When CuCNS (3-layer polytype, R3m) is measured, the highest zone-centre phonon is 2173 cm⁻¹ (powder, Raman). Within DFT (PBEsol), beta-CuCNS (space group P6₃mc) (remark: without LO-TO splitting) is found to have a highest optical phonon frequency at Γ of 2167 cm^-1.
Within DFT (PBEsol), AgZn2GaSe4 (space group I-42m) (-2.4% uniaxial strain along [110]) is found to have a lowest optical phonon frequency at Γ (imaginary shown as negative) of 44.08 cm^-1.
Within DFT (PBEsol), ZrHf₃CN₃ (space group P3m1) is found to have a density of states within about 0.2 eV of the Fermi energy of 0.250 states/eV per atom, an isotropic shear modulus μ (Hill approximation) of 163.4 GPa, a Young's modulus E in the Hill approximation of 406.0 GPa, a c11 of 513.9 GPa, a c12 of 156.3 GPa and a c13 of 113.9 GPa.
AgV₂ (space group Fmmm) was studied in optB88-vdW, where its atomic volume equals 15 A^3/atom.
Within M08-SO, ordered AuIn₀.₅Ga₀.₅Se₀.₅Te₁.₅ (space group P1) (under 6 GPa) is found to have a calculated band-gap energy of 2.6 eV.
Within PET-MAD-S 1.6 (machine-learned potential), Al₂InN₃ (space group Imm2) (-0.5% biaxial strain parallel to (010)) is found to have an E_strain of 0.697 meV/atom and an average in-plane stress (tensile positive) of -1.937 GPa.
CuKCl₂ (space group R3̄m) (+1% biaxial strain parallel to (0001)) was studied in HSE06 hybrid DFT, where its calculated lowest direct bandgap equals 5.073 eV.
HfTiSn2S4Se4 (space group P1) was studied in rVV10 (remark: doubtful: it relaxed to a cell whose proportions differ from the given one's by over 8%), where its atomic volume equals 25 A^3/atom.